ZrBe2H2 (No. 164) was studied in r2SCAN, where its theoretical energy gap equals 0.00 eV.
Measurements on Ca2SnO4 (Pbam) find a band gap of 5.05 eV. Ca2SnO4 (No. 55) was studied in HSE06, where its theoretical energy gap equals 4.55 eV.
InSeI (No. 62) was studied in HSE06+D3, where its theoretical energy gap equals 1.59 eV.
When Sm2Ti2O7 (Fd-3m) is measured, the band gap is 3.5 eV. Sm2Ti2O7 (No. 4) was studied in r2SCAN (remark: 4f levels left out), where its theoretical energy gap equals 3.43 eV.
Measurements on Rb2Cu2TiS4 (P42/mcm) find a band gap of 2.19 eV (optical absorption). Within r2SCAN+rVV10, Rb2Cu2TiS4 (No. 132) is found to have a theoretical energy gap of 1.81 eV.
Within r2SCAN, TlB6 (No. 221) is found to have a theoretical energy gap of 0.00 eV.
Within r2SCAN+rVV10, Bi3TeI (No. 160) is found to have a theoretical energy gap of 0.06 eV.
Within r2SCAN+D4, Cd3Sb2S4Br4 (C2/m) is found to have a theoretical energy gap of 1.77 eV.